{"compound": "AlGa₃N₄", "space_group": "C2/m", "system": "neutral point defect Ga_Al, cell size N_atoms = 32", "method": "HSE06@PBE", "calculated largest Eg near the Fermi energy [eV]": 2.008, "calculated electronic gap between occupied and empty levels [eV]": 2.008, "observed": "Al0.25Ga0.75N (alloy): optical gap 4.2 eV (film, nanostructure, 10 K, approximate absorption edge, waveguide layer in GaN quantum dot heterostructure, photoluminescence excitation)"}
{"compound": "AlLu₂O₆Sc", "space_group": "R3", "method": "DFT (PBEsol)", "elastic stiffness coefficient c33 [GPa]": 229.0, "elastic stiffness coefficient c44 [GPa]": 84.65, "Poisson's ratio from the Hill-averaged bulk and shear moduli": 0.301, "isotropic aggregate VP [km s⁻¹]": 6.246, "polycrystalline transverse sound velocity [km s⁻¹]": 3.330, "Debye temperature derived from elastic moduli [K]": 488.4}
{"compound": "3R-gallium(II) selenide", "system": "two-dimensional (2D) nanosheet, 2 layers thick", "method": "DFT-LDA", "valence band maximum below the vacuum level [eV]": 5.6, "observed": "GaSe (phase not stated): ionisation energy 5.4 eV"}
{"compound": "AlGaN₂(11-20)", "space_group": "P3m1", "system": "thickness t = 7.9 Å", "method": "DFT (PBEsol)", "surface energy γ [J m-2]": 2.1}
{"compound": "Co₄Fe₇Ni₃", "space_group": "P4/mmm", "system": "point defect Cu_Fe (site 3 of 4), dopant: Cu, 7.14%", "method": "DFT (PBEsol)", "lattice parameter along the a axis [Å]": 2.847, "unit cell dimension c [Å]": 18.97, "average distance from the impurity site to the 14 nearest atoms [Å]": 2.589, "atomic volume change ΔΩ/Ω0 [%]": -0.084}
{"compound": "In3AlGa2P3As3", "space_group": "P31m", "system": "(10-10) surface, 18.5 Å film", "method": "HSE06@PBE", "valence band maximum below the vacuum level [eV]": 5.1}
{"compound": "Al₈CuPt₃", "space_group": "Cmmm", "system": "point defect Sn_Al (next to 4 Pt), site fraction 1/16", "method": "DFT (PBEsol)", "lattice parameter along the a axis [Å]": 8.349, "b-axis lattice constant [Å]": 11.81, "unit cell dimension c [Å]": 4.176, "average distance from the impurity site to the 4 nearest atoms [Å]": 2.617, "atomic volume change ΔΩ/Ω0 [%]": 1.884}
{"compound": "GeMn₄Si₃", "space_group": "R3", "system": "point defect As_Si, dopant: As, 16.7%", "method": "AM05", "density of states within about 0.4 eV of the Fermi energy [states/eV per atom]": 0.858, "M_tot per cell [μ_B]": 6.547, "max. atomic spin moment ms [μ_B]": 1.169}
{"compound": "IrPtNi2Si4", "space_group": "Pm", "system": "neutral Ni vacancy (site 1 of 2), 32-atom cell, from the pure elements", "method": "PET-OMat-S (machine-learned potential)", "defect formation energy [eV]": 2.0}
{"compound": "hexagonal germanium oxide", "system": "point defect Ga_Ge, dopant: Ga, 16.7%", "method": "r2SCAN meta-GGA", "M_tot per cell [μ_B]": 1.001, "max. atomic spin moment ms [μ_B]": 0.391}
{"compound": "Mo₂S₃Se", "space_group": "P2₁/m", "method": "MACE-MPA-0+D3(BJ) (machine-learned potential)", "volume [Å³/atom]": 18}
{"compound": "Ga₄LiY", "space_group": "P-6m2", "system": "point defect Hf_Y, dopant: Hf, 16.7%", "method": "DFT (PBE)", "remark": "doubtful", "density of states within about 0.4 eV of the Fermi energy [states/eV per atom]": 0.190}
{"compound": "Ge₂NiPd₂PtSi₂", "space_group": "Pm", "method": "DFT (PBEsol)", "volume [Å³/atom]": 15}
{"compound": "corundum (aluminium oxide)", "system": "(0001) surface plane, thickness t = 6.6 Å", "method": "HSE06@PBE", "calculated lowest direct band-gap energy E_dir [eV]": 6.586, "observed": "bulk Al2O3 (hR10, R-3c): band gap 8.7 eV (ceramic, >99% purity)"}
{"compound": "BCV₂(110)", "space_group": "P4/mmm", "system": "thickness t = 4.2 Å", "method": "DFT (PBE)", "average nearest-neighbor distance [Å]": 2.068, "slab thickness between the outermost nuclei [Å]": 2.431, "minimum nearest-neighbour distance [Å]": 2.019}
{"compound": "spinel MgO₄Rh₂", "system": "neutral point defect v_O, 28-site supercell, all Δμ = 0 relative to the elemental phases", "method": "MACE-MPA-0 (machine-learned potential)", "defect formation energy [eV]": 3.8}
{"compound": "MoW", "space_group": "Cmmm", "method": "PW91", "remark": "doubtful: it includes the strain energy of another functional's geometry", "heat of formation [eV/atom]": 0.0}
{"compound": "FePtSi₂(001)", "space_group": "P2₁", "system": "thickness t = 4.7 Å", "method": "HSE06 hybrid DFT", "remark": "doubtful: the step to a band edge, which was taken from another method's bands, may not hold here", "calculated VBM–CBM gap [eV]": 0.4}
{"compound": "Cd₂SSe", "space_group": "P4/mmm", "system": "point defect Cl_S, site fraction 1/8", "method": "DFT-LDA", "calculated electronic gap between occupied and empty levels [eV]": 0.000}
{"compound": "HZO(010)", "space_group": "Pc", "system": "thickness t = 15.1 Å", "method": "HSE06@PBE", "valence band maximum below the vacuum level [eV]": 8.2}
{"compound": "AlCoCu(110)", "space_group": "I4mm", "system": "thickness t = 10.0 Å", "method": "DFT (PBEsol)", "density of states within about 0.2 eV of the Fermi energy [states/eV per atom]": 0.754}
{"compound": "AlN₂Sc", "space_group": "R-3m", "method": "PET-MAD-S 1.6 (machine-learned potential)", "volume [Å³/atom]": 10}
{"compound": "rhombohedral aluminium carbide(11-20)", "space_group": "R-3m", "system": "thickness t = 5.0 Å", "method": "DFT-LDA", "calculated VBM–CBM gap [eV]": 0.2, "observed": "bulk Al4C3 (R-3m): band gap 2.3 eV (single crystal, optical absorption)"}
{"compound": "Ag₂Mg", "system": "(001)-cut slab, approximately 10 Å in thickness, {0001}-oriented with respect to the parent hexagonal axes", "method": "DFT (PBE)", "density of states within about 0.2 eV of the Fermi energy [states/eV per atom]": 0.307}
{"compound": "Hf₃O₈Ti", "space_group": "I-42m", "system": "neutral point defect v_O (3-fold site), 24-site supercell, all Δμ = 0 relative to the elemental phases", "method": "DFT-LDA", "defect formation energy [eV]": 6.6}
{"compound": "alpha-molybdenum ditelluride", "system": "two-dimensional (2D) nanosheet, 2 layers thick", "method": "vdW-DF-cx", "valence band maximum below the vacuum level [eV]": 4.9, "observed": "MoTe2 (P63/mmc): ionisation energy 4.9 eV ((0001) face, photoemission)"}
{"compound": "CeOPRu", "space_group": "P4/nmm", "method": "DFT (PBE)", "remark": "doubtful", "density of states within about 0.2 eV of the Fermi energy [states/eV per atom]": 1.068}
{"compound": "Ga₂SeTe", "space_group": "P3m1", "method": "PBE+D3(BJ)", "elastic stiffness coefficient c13 [GPa]": 12.28, "elastic stiffness coefficient c33 [GPa]": 34.80, "elastic stiffness coefficient c44 [GPa]": 11.89, "Poisson's ratio from the Hill-averaged bulk and shear moduli": 0.237}
{"compound": "hexagonal potassium antimonide(0001)", "system": "thickness t = 21.4 Å", "method": "DFT (PBE)", "remark": "doubtful: it includes the strain energy of another functional's geometry", "surface energy γ [J m-2]": 0.2}
{"compound": "AlBIn₂P₄", "space_group": "Cm", "method": "PET-OMat-S (machine-learned potential)", "heat of formation [eV/atom]": -0.1}
{"compound": "Hf₂S₆Zr", "system": "two-dimensional (2D) nanosheet", "method": "r2SCAN meta-GGA", "valence band maximum below the vacuum level [eV]": 6.6}
{"compound": "AlC₂Mo₃", "space_group": "P6₃/mmc", "method": "DFT-LDA", "remark": "doubtful: it includes the strain energy of another functional's geometry", "heat of formation [eV/atom]": -0.1}